DFT results

According to DFT-r2SCAN, Be2TaVC2 (space group P-6m2) (+1.5% biaxial strain in the (10-10) plane, other dimensions held) has a density of states within about 0.2 eV of the Fermi level of 0.470 states/eV per atom.
According to DFT-PBE, TlCu₄Se₃ (space group No. 123) (uniaxially strained by -1% along [001]) has a density of states within about 0.2 eV of the Fermi level of 0.345 states/eV per atom.
Experiment gives NbC (Fm-3m) a shear modulus of 198 GPa (room-temperature experiment of Brown et al. 1966), a Young's modulus of 580 GPa, a C11 of 620 GPa (rock salt, single crystal) and a C12 of 200 GPa (rock salt, single crystal). At the DFT-PBEsol level, rock-salt NbC (space group No. 225) shows a density of states within about 0.2 eV of the Fermi level of 0.361 states/eV per atom, a mean Fermi velocity of 8.204 10⁵ m/s, a shear modulus (Hill average) of 213.7 GPa, a Young's modulus (Hill average) of 524.9 GPa, an elastic constant C11 of 718.8 GPa and an elastic constant C12 of 123.3 GPa.
According to DFT-PBE, ScN (space group Fm-3m) (on the lattice of TiN) has a density of states within about 0.2 eV of the Fermi level of 0.041 states/eV per atom.
According to optB88-vdW, SrGa₂H₂ (space group No. 164) has a density of states within about 0.2 eV of the Fermi level of 0.049 states/eV per atom.
At the DFT-r2SCAN level, CoCuSn₂ (space group No. 164) ((11-20) in-plane biaxial strain of -0.5%) shows a density of states within about 0.2 eV of the Fermi level of 0.596 states/eV per atom, a mean Fermi velocity of 5.819 10⁵ m/s, an energy relative to the unstrained cell of 0.487 meV/atom and a mean in-plane stress, positive in tension of -0.766 GPa.
According to DFT-PBEsol, PtAg₃ (space group No. 221) (remark: doubtful) has a density of states within about 0.2 eV of the Fermi level of 0.296 states/eV per atom.
At the PBE+D3(BJ) level, VAsBr (space group No. 156) (uniaxially strained by -1% along [1-100]) shows a density of states within about 0.2 eV of the Fermi level of 0.712 states/eV per atom, a mean Fermi velocity of 2.342 10⁵ m/s, a spin polarisation near the Fermi level of 17.16 %, a largest spin moment on one atom of 0.638 μB, an energy relative to the unstrained cell of 0.586 meV/atom and a uniaxial stress, positive in tension of -0.854 GPa.
At the DFT-PBEsol level, fcc Cu (+3% biaxial (110) strain at constant perpendicular cell length) shows a density of states within about 0.2 eV of the Fermi level of 0.321 states/eV per atom and a mean Fermi velocity of 10.54 10⁵ m/s.
At the DFT-r2SCAN level, Mn2PBr (space group R3m) (at 2 GPa) (remark: not the ground state) shows a density of states within about 0.2 eV of the Fermi level of 0.349 states/eV per atom, a mean Fermi velocity of 3.460 10⁵ m/s, a spin polarisation near the Fermi level of -26.75 % and a largest spin moment on one atom of 4.113 μB.
According to r²SCAN+rVV10, TaMoN₂ (space group No. 156) has a density of states within about 0.2 eV of the Fermi level of 0.548 states/eV per atom.
According to MS2, Cu5NiSn2 (space group Amm2) (-1% biaxial strain in the (010) plane) has a density of states within about 0.2 eV of the Fermi level of 0.394 states/eV per atom.